Crystal, Space group, Method, Remark, Result, experiment
LiEuScTe3, "Cmcm, no. 63", r²SCAN+rVV10, -, shear modulus of elasticity 21 GPa; Young's modulus (Y) 54 GPa, -
RbCr2F6, "I-4m2, no. 119", r²SCAN+U, -, volume 14.7 Å³/atom, -
VPt3, "P63/mmc, no. 194", PBE, -, volumetric mass density 17.62 g/cm³; energy relative to competing phases 20 meV/atom; atomization energy per atom 5.94 eV/atom; total density of states (TDOS) at E_F 1.24 per eV per atom, -
KCuAsO4, "I-4, no. 82", HSE06, -, net magnetic moment μ 0.14 μB/atom, -
Cs8Mn3F16, "P4/mmm, no. 123", r²SCAN+U, -, volumetric mass density 4.45 g/cm³; energy relative to competing phases 46 meV/atom; total density of states (TDOS) at E_F 0.09 per eV per atom, -
Rb2Nb3Tc3Te6, "P-6, no. 174", PBEsol, -, E_f -0.56 eV/atom, -
MgSiO3, Pnma, PBE, -, volume 8.4 Å³/atom, volume 8.13 Å³/atom (diffraction)
AmTe, Fm-3m, r²SCAN+rVV10, -, E_f -1.71 eV/atom, -
L12 MnPt3, -, r2SCAN, -, net magnetic moment μ 1.14 μB/atom, "net moment 1.01 μB/atom (give or take 0.08, on a bulk sample)"
Mg2MnWO6, R3, r²SCAN+U, -, maximum local magnetic moment 4.16 μB; energy change from FM to the most stable non-FM ordering -8 meV per magnetic atom, -
LiCoPO4, "Cc, no. 9", r²SCAN+U, -, E_f -2.28 eV/atom, -
LiScS2, "I41/amd, no. 141", r²SCANh, -, volume 17.8 Å³/atom, -
Cs2V2ClF5, "Amm2, no. 38", r²SCAN+U, -, volumetric mass density 4.01 g/cm³; energy relative to competing phases 55 meV/atom, -
MnCl2, "Pbcn, no. 60", r²SCAN+U, -, E_f -1.62 eV/atom, "MnCl2 (trigonal, R-3m): formation enthalpy -481 kJ/mol (298 K)"
Ba3SrCuO5, Imm2, r2SCAN, -, calculated E_gap 1.10 eV, -
Cs2Al2S3Br2, P-43m, PBE, -, volume 40.7 Å³/atom, -
Cs2KBiF6, Fm-3m, HSE06, -, calculated E_gap 6.29 eV, -
La4Ni3O9, Immm, HSE06, -, calculated minimum vertical gap between the valence and conduction bands 1.84 eV, -
Rb2NaLuBr6, I4/m, HSE06, -, calculated minimum vertical gap between the valence and conduction bands 5.69 eV, -
Ba4CdZnP4, P21, r²SCAN+rVV10, -, E_f -1.08 eV/atom, -
Co2Ge, "Pnma, no. 62", PBE, -, volumetric mass density 9.07 g/cm³; energy relative to competing phases 12 meV/atom; atomization energy per atom 4.72 eV/atom; total density of states (TDOS) at E_F 0.95 per eV per atom, "Co2Ge (hexagonal, P63/mmc): density 8.91 g/cm³ (theoretical)"
V8AlSn, "R-3m, no. 166", PBE, -, E_f -0.06 eV/atom, -
Ca3AsCl3, "Pm-3m, no. 221", G0W0 from HSE06, -, minimum direct G0W0 band gap (HSE06 starting point) 4.10 eV; minimum direct gap minus fundamental gap (G0W0 on HSE06) 0.00 eV, -
CaSO4, "I-4, no. 82", HSE06, -, E_f -2.18 eV/atom, "CaSO4 (anhydrous, Cmcm): formation enthalpy -1432.7 kJ/mol, or -2.4748 eV/atom (298 K)"
Y2RhAgBi2, I-42d, r²SCAN+rVV10, -, E_f -0.78 eV/atom, -
KNa2CrO4, "I-42m, no. 121", r²SCAN+U, -, net magnetic moment μ 0.00 μB/atom, -
Ag4(AsO4)Cl, "I-4, no. 82", DD-RSH-CAM with spin-orbit coupling, -, calculated difference between the lowest direct and fundamental band gaps (E_dir − E_g) in DD-RSH-CAM 0.06 eV, -
pyrochroite Mn(OH)2, -, HSE06, -, calculated minimum vertical gap between the valence and conduction bands 3.36 eV, -
NaYO2, "R3m, no. 160", HSE06, -, net magnetic moment μ 0.00 μB/atom, -
Hf6Ta7B16, "Imm2, no. 44", r2SCAN, -, volume 11.1 Å³/atom, -
LuThIr, "Pnma, no. 62", r2SCAN, -, E_f -0.72 eV/atom, -
DyNi4In, "F-43m, no. 216", PBE, 4f moments left out, net magnetic moment μ 0.00 μB/atom, -